Simulation summary

ilmenite-type LiNbO3 (space group R-3) by PBEsol -> V/N 11.0 Å³ per atom; vs experiment: volume = 11.26 Å³/atom (diffraction)
Fe6PtPd (space group Fm-3m) by MACE-MPA-0 (machine-learned potential) -> V/N 13.0 Å³ per atom